formula	space group	theory	r²SCAN bandgap excluding SOC [eV]	observed
YInSe2	R-3m	r2SCAN	0.90	-
SnN2S2	C2/m, #12	r2SCAN	1.98	-
Ga2SrSb2O7	R32, #155	r2SCAN	3.63	-
ordered Sr0.5Ca0.5Te	R-3m, #166	r2SCAN	2.00	-
VInO4	Pnc2, #30	r2SCAN	2.57	-
CsRbSnI4	I4mm	r2SCAN	0.95	-
RbCsAt2O6	Pm, #6	r2SCAN	2.27	-
Rb3SF	P4/mbm, #127	r2SCAN	2.83	-
NbNaK2Se4	I-42m, #121	r2SCAN	1.80	-
K5FrF6	C2/m, #12	r2SCAN	6.28	-
C8H12N2O6	P21	r2SCAN	4.66	-
C12H12N4O4Zn	P-1, #2	r2SCAN	3.04	-
ZrSe2Cl12	Fdd2	r2SCAN	3.22	-
LaSiTe3	P2_1/c, #14	r2SCAN	1.68	-
Bi2Sr3Na3Sb	P-62m, #189	r2SCAN	1.15	-
Cu6BaGe2S8	Pbcm, #57	r2SCAN	1.19	-
MgFrBr3	P6_3/mmc, #194	r2SCAN	4.88	-
Na5H7S4O18	P-1	r2SCAN	6.19	-
C13H17BCl2N2	Cc, #9	r2SCAN	4.12	-
SrKCsI4	I4mm, #107	r2SCAN	4.15	-
TaYSr2O6	Fm-3m, #225	r2SCAN	4.06	TaYSr2O6 (P21/c): band gap 4.7 eV (powder, diffuse reflectance)
C10H4O2S4	P-1, #2	r2SCAN	1.07	-
Al2ZnTe4	P-42m, #111	r2SCAN	1.94	-
TlAgAu2F8	I-4	r2SCAN	1.76	-
Bi6GeSe10	R-3m, #166	r2SCAN	0.67	-
ZnPt(CN)4	P42/mcm	r2SCAN	4.46	-
PtP2S6	R3, #146	r2SCAN	1.45	-
C6H12MgO14P2	P-1, #2	r2SCAN	3.72	-
Na2CdSnCl6	R3	r2SCAN	3.21	-
Te2S3Cl	P-1	r2SCAN	1.22	-
C14H11ClN2O4S	P2_1, #4	r2SCAN	3.62	-
Mo3GaS6	Imm2, #44	r2SCAN	1.07	-